Crystal & Space group & System & Method & Calculated bandgap energy [eV] & experiment \\
\hline
MnGeSi$_{2}$N$_{5}$ & P2$_{1}$/m & - & DFT (r2SCAN) & 2.0 & - \\
C14 Laves phase NbFe$_{2}$ & P6$_{3}$/mmc & - & DFT (r2SCAN) & 0.0 & - \\
Mn$_{4}$Si$_{3}$ & I$\bar{4}$3d & - & DFT (r2SCAN) & 0.0 & - \\
W$_{3}$Co$_{2}$Al & P$\bar{1}$ & - & DFT (r2SCAN) & 0.0 & - \\
ZnGeSb$_{2}$ & R3m & - & r2SCAN+D4 & 0.0 & - \\
Fe$_{6}$CoPt$_{2}$ & I4/mmm & - & DFT (r2SCAN) & 0.0 & - \\
ZrNH & Pnma & - & hybrid DFT (HSE06) & 1.3 & - \\
ZrWO$_{2}$N$_{2}$ & P2$_{1}$ & - & DFT (r2SCAN) & 1.8 & - \\
AlF3 & Pnma & - & DD-r2SCANH & 13.2 & AlF3 (R-3c): band gap 11.0 eV (approximate value) \\
chalcopyrite MnSnAs$_{2}$ & - & - & hybrid DFT (HSE06) & 1.5 & - \\
MnRhZrO5 & P21/c & - & r2SCAN+U & 0.3 & - \\
Na2W4O13 & C2/m & - & G0W0 with spin-orbit coupling & 2.7 & Na2W4O13 (P-1): band gap 3.1 eV \\
PdZnP$_{2}$ & Pca2$_{1}$ & - & hybrid DFT (HSE06) & 0.0 & - \\
alpha-manganese orthogermanate & - & - & hybrid DFT (HSE06) & 2.9 & - \\
CuSc$_{2}$O$_{4}$ & P2$_{1}$/c & - & DFT (r2SCAN) & 1.5 & - \\
Y$_{2}$Pd$_{2}$O$_{7}$ & Fd$\bar{3}$m & - & DD-r2SCANH with spin-orbit coupling & 2.5 & - \\
BePN$_{2}$ & Aea2 & - & DFT (r2SCAN) & 3.4 & - \\
Na2Cd3S6 & C2 & - & GW (G₀W₀@HSE06) & 2.4 & - \\
La2NiO4 & Cmce & - & r2SCAN+U & 2.5 & band gap 4.0 eV (charge-transfer gap from optical and X-ray absorption spectra) \\
PdTiO$_{2}$ & Pmma & - & r2SCAN+U+rVV10 & 0.0 & - \\
MgVMo3N6 & P6322 & - & DFT (r2SCAN) & 0.0 & - \\
WMn$_{4}$SiB$_{2}$ & I4/mcm & - & DFT (r2SCAN) & 0.0 & - \\
LiZn$_{2}$O$_{2}$F & Cmc2$_{1}$ & - & GW (G₀W₀@HSE06) & 5.1 & - \\
Zn$_{2}$GeS$_{4}$ & I$\bar{4}$ & - & DFT (r2SCAN) & 2.4 & - \\
MoP$_{2}$S$_{2}$ & P6$_{3}$/mmc & - & r2SCAN+rVV10 & 0.7 & - \\
Zn$_{4}$B$_{6}$O$_{13}$ & I$\bar{4}$3m & - & hybrid DFT (HSE06) & 5.5 & band gap 5.82 eV (powder, absorption spectroscopy) \\
tellurium trioxide (TeO$_{3}$) & C2/c & - & r2SCANh & 2.8 & TeO3 (VF3-type rhombohedral (phase I, beta-TeO3), R-3c): band gap 3.25 eV (powder) \\
AlHfVO$_{6}$ & P2$_{1}$/c & - & DFT (r2SCAN) & 2.4 & - \\
Mg$_{2}$Ti$_{3}$ & P4/nmm & - & DFT (r2SCAN) & 0.0 & - \\
chalcopyrite-type LiPN$_{2}$ & - & - & hybrid DFT (HSE06) & 5.1 & - \\
Sr3MgSi8 & P-3m1 & - & hybrid DFT (HSE06) & 0.8 & - \\
hafnium tritelluride (HfTe$_{3}$) & P2$_{1}$/m & no spin & r2SCAN+rVV10 & 0.0 & - \\